At the PBEsol level, RuLuLiH6 (F-43m, cubic) (remark: without LO-TO splitting) shows a top zone-centre optical mode of 1900 1/cm.
At the LDA level, SbSAt (P2_1/m, monoclinic) shows a reciprocal of the direction-averaged inverse hole effective mass of 0.542 m_e, a polycrystalline shear modulus in the Voigt-Reuss-Hill approximation of 6.30 GPa, an E_Hill of 17.09 GPa, a polycrystalline Poisson's ratio ν (Hill average) of 0.356 and a speed of sound (longitudinal, polycrystalline) of 2.148 km s⁻¹.
According to LDA+SOC, CdScLaMg (F-43m, cubic) has a density of electronic states g(E) within roughly 0.2 eV on either side of the Fermi level of 1.276 states/eV per atom and a Fermi velocity averaged over the Fermi surface of 2.284 10⁵ m/s.
At the MACE-MPA-0 (machine-learned potential) level, TiZrHf2N4 (Pmmm, orthorhombic) shows an atomic volume of 11.3 A^3/atom.
At the TM level, trigonal dilithium hexafluorozirconate shows an atomic volume of 10.8 A^3/atom. As measured, it has a volume of 11.12 Å³/atom (diffraction).
According to mBEEF, SrSiAs2 (I-42d, tetragonal) has an atomic volume of 25.8 A^3/atom.
According to PBEsol, Mg5CaSe6 (C2/m, monoclinic) (under an applied pressure of 8 GPa) has an atomic volume of 19.0 A^3/atom.
At the WC+SOC level, rock-salt GaP (Fm-3m) shows a density of electronic states g(E) within roughly 0.2 eV on either side of the Fermi level of 0.535 states/eV per atom and a Fermi velocity averaged over the Fermi surface of 8.271 10⁵ m/s.
At the PET-OMat-S (machine-learned potential) level, NiAl4Si (P4/mmm) shows a lowest zone-centre optic mode frequency (negative when imaginary) of 161.6 1/cm.
At the PBEsol level, NbMo (Cmmm) shows a heat of formation of -0.08 eV atom⁻¹.
At the HISS level, Ti3Si (Pm-3n, cubic) (in the unit cell of V3Si) shows a theoretical band gap of 0.00 eV.
According to MS-PBEl, MgCd4S2Se3 (R3m) has a theoretical band gap of 1.22 eV.
According to r²SCAN-L, SnPt5 (C2/m, monoclinic) has a density of electronic states g(E) within roughly 0.4 eV on either side of the Fermi level of 0.805 states/eV per atom.
At the PBEsol level, HfTi2N3 (Immm, orthorhombic) shows a heat of formation of -1.88 eV atom⁻¹.
At the PET-OMAD-S (machine-learned potential) level, RuMoNbC (P-6m2, hexagonal) shows a lowest zone-centre optic mode frequency (negative when imaginary) of 54.54 1/cm.
According to PET-OMAD-S (machine-learned potential), VLiO2 (P6_3/mmc, hexagonal) has a directionally averaged lattice thermal conductivity κL at room temperature of 35.50 W/m-K, a lattice contribution to the thermal conductivity normal to the c axis at room temperature of 49.92 W/m-K, a c-axis lattice thermal conductivity at room temperature of 6.663 W/m-K and an isotropic average of the lattice thermal conductivity tensor at room temperature in the absence of isotopic disorder of 36.35 W/m-K.